First-principles data

TiNbZn2 (P4/mmm), +2% uniaxial strain along [100], other dimensions held by r2SCAN → ⟨dNN⟩ 2.788 angstrom, shortest Ti–X distance (X in the first shell) 2.788 angstrom, longest Ti–neighbour distance in the first coordination sphere 2.843 angstrom
rhombohedral Zn3HgSe3Te (R3m, No. 160) by PET-OMAD-S (machine-learned potential) → E_f -0.47 eV/atom
tetragonal PtCaSi3 (I4mm, No. 107) by HSE06 (remark: doubtful: it includes the strain energy of another functional's geometry) → E_f -0.68 eV/atom
WC-type NbN by r2SCAN → mean atomic volume 10.9 Å3/atom [expt.: volume 10.44 Å³/atom (diffraction)]
MgZnAl4O8 (R3m) by SCAN+rVV10 (remark: doubtful: it includes the strain energy of another functional's geometry) → E_f -3.17 eV/atom
tetragonal CuRhHf4 (P4/mmm, No. 123) by r2SCAN → resistivity ρ at 300 K 25.3 μΩ·cm
tetragonal Cu2HOCl (P4mm, No. 99) by r2SCAN+D3(BJ) → E_f -0.51 eV/atom
tetragonal W5NbTa2 (P-4m2, No. 115) by HSE06 → mean atomic volume 16.4 Å3/atom
cubic Nb3TiC4 (Pm-3m, No. 221), keeping the Nb3CrC4 lattice by r2SCAN → DOS near EF (about ±0.2 eV) 0.315 states/eV per atom
Ga3PAsSb (Cm), on the lattice of Al3PAsSb by CAM-B3LYP → calculated electronic band gap 3.46 eV
B2BrI5 (Pm), at 2 GPa by PBEsol+D3(BJ) → mean atomic volume 28.9 Å3/atom
tetragonal ScY2Ag (P4/mmm, No. 123) by HSE06 → mean atomic volume 27.0 Å3/atom
tetragonal Cu2Pt3W (P4/mmm, No. 123) by MS-PBEl → DOS near EF (about ±0.2 eV) 0.550 states/eV per atom
tetragonal Mo3Ti (P4/mmm, No. 123) by EAM (force field) → mean atomic volume 16.0 Å3/atom
monoclinic Sn (C2/m, No. 12) by LDA → DOS near EF (about ±0.2 eV) 0.040 states/eV per atom
monoclinic InYNa2O4 (P2/m, No. 10) by PBEsol (remark: doubtful) → harmonic mean of the directional hole effective masses 1.771 m₀